First-principles data

With GW (G0W0 from PBEsol), we obtain for Cs4SSe [P4/mmm, no. 123] a calculated minimum direct band gap of 3.136 eV.
With DFT-HSE06, we obtain for Au2CuAg2Sn [R3m, no. 160] (remark: doubtful: this method may have relaxed the cell to another structure than the given one) a volume per atom of 19.0 Å³ per atom.
With HISS, we obtain for Y2In2AlN5 [R-3m] (+1.5% shear strain between [0001] and [11-20]) a calculated minimum direct band gap of 3.324 eV.
With DFT-r2SCAN, we obtain for YZnNS [R-3m] (remark: doubtful: it includes the strain energy of another functional's geometry) a formation enthalpy of -1.06 eV atom⁻¹.
With DFT (LDA), we obtain for hafnium digermanide [P6_222, no. 180] a near-Fermi-level density of states (DOS, window half-width ≈ 0.2 eV) of 0.361 states/eV per atom.
Experimentally, Lu2C3N6 (R32) has a volume of 15.16 Å³/atom (293 K, diffraction). Calculations on Lu2C3N6 [R32, no. 155] with AM05 yield a volume per atom of 15.2 Å³ per atom.
Calculations on HgZnS2 [R3m, no. 160] with r²SCAN+D3(BJ)-ATM yield a formation enthalpy of -0.61 eV atom⁻¹.
Calculations on Cu2ZnSiSe4 [I-42m] with MS2 (remark: doubtful: it includes the strain energy of another functional's geometry) yield a formation enthalpy of -0.33 eV atom⁻¹.
Calculations on La5YAl2C2 [I4/mmm, no. 139] with PET-OMat-S (machine-learned potential) yield a compression modulus of 57 GPa.
With PET-OMat-S (machine-learned potential), we obtain for ZrTiMn4 [F-43m, no. 216] a G_Hill of 39.67 GPa, an isotropic Young's modulus in the Voigt–Reuss–Hill (VRH) scheme of 110.2 GPa, an elastic constant C11 of 211.2 GPa, an elastic constant C12 of 141.2 GPa, an elastic constant C44 of 43.15 GPa and a Poisson's ratio (Hill) of 0.388.
Calculations on B2 ScPt with PET-OMAD-S (machine-learned potential) yield a G_Hill of 40.79 GPa, an isotropic Young's modulus in the Voigt–Reuss–Hill (VRH) scheme of 111.3 GPa, an elastic constant C11 of 168.4 GPa, an elastic constant C12 of 121.6 GPa, an elastic constant C44 of 59.24 GPa and a Poisson's ratio (Hill) of 0.365.
Calculations on GaAl3AsSb3 [Amm2] with PBE0 yield a calculated bandgap energy of 1.16 eV.
Calculations on Sr4AuGa [P4/mmm, no. 123] with DFT-HSE06 (remark: without LO-TO splitting) yield a highest phonon wavenumber at q = 0 (without LO–TO splitting) of 114 1/cm.
Calculations on SrTaNO2 [P4mm, no. 99] with DFT-PBEsol yield an elastic constant C13 of 107.6 GPa, an elastic constant C33 of 151.8 GPa, an elastic constant C44 of 91.37 GPa, a Poisson's ratio (Hill) of 0.258, a longitudinal sound velocity v_l (polycrystalline) of 5.898 km/s and a shear sound speed (polycrystalline) of 3.370 km/s.
With PET-OMAD-S (machine-learned potential), we obtain for In5P2As2Sb [I-4m2, no. 119] a compression modulus of 55 GPa.
Calculations on NiCuBi2 [P-3m1, no. 164] with HISS yield an elastic Debye temperature θ_D of 217.3 K.